DFT results

KLi4Bi2I (P4/mmm) by HSE06 => calculated least direct gap 0.57 eV
Li-Pd-Be compound LiPdBe (P4/nmm) by PBEsol => density 5.32 g/cm³, states at Fermi level 0.25 per eV per atom
Na<sub>4</sub>ZrTi<sub>4</sub>O<sub>12</sub> (sodium zirconium titanium oxide) (P-3) by HSE06 => calculated least direct gap 4.88 eV
Sc-V-Pt compound ScVPt<sub>6</sub> (Fm-3m) by r²SCAN, for the best-conducting or the mean polarisation => energy of the lowest plasmon for the best-conducting or the mean polarisation 11.59 eV
layered LiTiO<sub>2</sub>, wavelength: 633, thickness: 10 by PBEsol => least plasma energy over polarisations 1.27 eV, width of the clear window above the lowest plasmon 1.56 eV, reflectance at 633 nm 56 %, plasmonic quality −ε1/ε2 at 633 nm 0.00, lightness L* 63, redness a* 23
KBiF₄ (#11) by r2SCAN => volume 15.2 Å³ per atom
CsTi<sub>2</sub>(PO<sub>3</sub>F)<sub>2</sub>(PO<sub>4</sub>)F<sub>2</sub> (P2/c) by r²SCAN with independent particles and HSE06's gap => absorption coefficient at 589 nm 0.00 per μm
AlO(OH) (P63mc) by r²SCAN+D4 => net moment 0.00 μB per atom
ScZrS2 (R-3m) by r2SCAN => volume 17.7 Å³ per atom
Ba<sub>2</sub>BiInSe<sub>5</sub> (barium bismuth indium selenide) (Cmc2<sub>1</sub>) by HSE06+D3 => calculated least direct gap 2.15 eV, density 6.32 g/cm³, energy above competing phases -28 meV/atom [expt.: density = 6.049 g/cm³ (single crystal, 293 K, X-ray density, single-crystal X-ray diffraction)]
Mn13ZnSi21P (C2) by r2SCAN => volume 11.7 Å³ per atom
ScRh<sub>3</sub>Ge<sub>2</sub> (scandium rhodium germanide) (P6/mmm) by r2SCAN => net moment 0.00 μB per atom
RbAsF6 (R-3) by r²SCAN, of the electrons alone, at long wavelengths => refractive index 1.405, birefringence 0.011
BiSbAsF<sub>9</sub> (C2) by r²SCAN, an upper bound => depth of the polar well 61.4 meV per atom, barrier to reversing the polarisation 61.4 meV per atom
SnP2S6 (R3) by r²SCAN+rVV10 => density 3.04 g/cm³, energy above competing phases -48 meV/atom, cohesive energy 3.60 eV/atom
thorium diselenide (ThSe<sub>2</sub>) (Pnma) by r²SCAN+rVV10 => density-of-states mass of the electrons 0.77 mₑ, electron mass in the lightest direction 0.61 mₑ, electron mass in the heaviest direction 1.03 mₑ, electrons' distance to the next band at their edge 0.82 eV, density-of-states mass of the holes 0.59 mₑ, hole mass in the lightest direction 0.37 mₑ
Ba<sub>2</sub>Sc<sub>2</sub>Ge<sub>2</sub>O (I4/mmm) by r²SCAN+rVV10 => density 5.10 g/cm³, energy above competing phases -37 meV/atom, cohesive energy 4.99 eV/atom, states at Fermi level 0.01 per eV per atom
metaboric acid (HBO<sub>2</sub>) (P2<sub>1</sub>2<sub>1</sub>2<sub>1</sub>) by PBEsol => net moment 0.00 μB per atom
Hf<sub>3</sub>Mo<sub>3</sub>AlAs<sub>2</sub> (hafnium molybdenum aluminum arsenide) (P-62m) by r2SCAN => energy of formation -0.59 eV per atom
BaYAuTe<sub>3</sub> (barium yttrium gold telluride) (Cmcm) by r2SCAN => net moment 0.00 μB per atom
TiTcRuSb (titanium technetium ruthenium antimonide) (F-43m), element: Sb by a learned potential, harmonic, on a structure that the potential relaxed and DFT didn't => lowest optical phonon at Γ (negative if imaginary) by a learned potential 210 cm⁻¹, highest phonon at Γ without the LO shift by a learned potential 244 cm⁻¹, lowest phonon among the waves that double the cell (negative if imaginary) by a learned potential 132 cm⁻¹, most imaginary phonon (negative, or 0 if there is none) by a learned potential 0 cm⁻¹, top of the phonon spectrum by a learned potential 323 cm⁻¹, mean phonon frequency by a learned potential 201 cm⁻¹
MgHSCl (Pmn2<sub>1</sub>) by time-dependent LDA => main peak of electron energy loss by TDDFT 19.2 eV
behoite (beryllium hydroxide) by r²SCAN+rVV10 => volume 7.3 Å³ per atom [expt.: volume = 7.39 Å³/atom (245 K, diffraction)]
KNaAl4Ge2 (P4/nmm) by r2SCAN => calculated band gap 0.00 eV